DFT results

Compound; Symmetry; System; observed; Method; Average volume per atom [A^3/atom]
h-BN; #194; +3% (0001) biaxial strain; unstrained BN (P63/mmc): volume 9.04 Å³/atom (diffraction); LDA; 9.3
SrEuP2; P-62m; -; -; PBE+U; 28.0